DFT results

Measurements on SnAu (P63/mmc) find a Poisson's ratio of 0.3 (hexagonal, resonance). We ran r²SCAN on delta-SnAu in P63/mmc and found that its elastic tensor component C<sub>13</sub> is 62.37 GPa, its elastic tensor component C<sub>33</sub> is 158.4 GPa, its elastic tensor component C<sub>44</sub> is 25.26 GPa, its Poisson's ratio from the Hill-averaged bulk and shear moduli is 0.379, its longitudinal sound speed in the polycrystalline material is 3.209 km s⁻¹ and its transverse acoustic velocity v<sub>T</sub> in polycrystalline form is 1.419 km s⁻¹.